Calculated properties

Formula  Symmetry  Case  Functional  Remark  Result  lab value
F6Fr3Ir  #225  neutral O interstitial, 30-atom simulation cell  EV93  doubtful: differences from other cells or methods may come from unequal k-meshes, smearings or other settings  maximum local spin moment 0.788 Bohr magnetons  -
BaFeO5Sr2  -  (010) film, ≈12-Å-thick layer, indices in the ordered crystal's lattice basis  r²SCAN  -  maximum local spin moment 3.679 Bohr magnetons  -
tetragonal strontium hafnium oxide  -  Y incorporated on the Hf sublattice, site fraction 1/6  WC  doubtful: the cell's symmetry or starting geometry may have kept it from a lower structure  maximum local spin moment 0.232 Bohr magnetons  -
(3 1 1)-oriented L12 CrPt3 surface  -  4.7 Å thin film  GGA-PBEsol  doubtful: the result may have an error that comes from the set-up or the analysis  maximum local spin moment 2.614 Bohr magnetons  -
(1 1 0)-oriented BiNiO4 surface  #109  4.7 Å thin film  r²SCAN  -  maximum local spin moment 0.869 Bohr magnetons  -
GeCu2O4  C2/c  Ag substituting for Cu, 1 in 8  r²SCAN  -  maximum local spin moment 0.685 Bohr magnetons  -
RbCr5S8  C2/m  -  GGA-PBEsol  -  maximum local spin moment 2.862 Bohr magnetons  -
Li2Na2NpO5  #8  -  HISS  -  maximum local spin moment 0.938 Bohr magnetons; energy of mixing ΔE_mix (reference states: Na4NpO5 and Li4NpO5, both in space group I4/m) 26.45 meV atom⁻¹  -
(0 1 0)-oriented Bi2F8Fe surface  #12  3.7 Å thin film  HSE  -  maximum local spin moment 3.553 Bohr magnetons  -
MoO6Y3  #148  -  r²SCAN  -  maximum local spin moment 1.987 Bohr magnetons  -
nickel orthovanadate (Ni3V2O8)  #64  -  PBEsol+U  -  maximum local spin moment 1.775 Bohr magnetons  ordered moment = 2.4 μB (single crystal, for Ni, 0.1 K, single-crystal neutron diffraction)
cubic lanthanum sesquioxide  -  W incorporated on the La sublattice (site 1 of 2), site fraction 1/16  DD-r2SCANH  doubtful: differences from other cells or methods may come from unequal k-meshes, smearings or other settings  maximum local spin moment 1.836 Bohr magnetons  -
caesium hexafluoroosmate(V) (CsOsF6)  #166  -  AM05  -  maximum local spin moment 2.164 Bohr magnetons  -
MoO4Zr  #141  -  HSE  doubtful  maximum local spin moment 1.454 Bohr magnetons  -
(1 0 0)-oriented Cs4O4Ru surface  #87  8.5 Å thin film  HISS  not the ground state  maximum local spin moment 1.190 Bohr magnetons  -
O2ScY  #166  vanadium incorporated on the Sc sublattice, site fraction 1/7  TM  -  maximum local spin moment 1.638 Bohr magnetons  -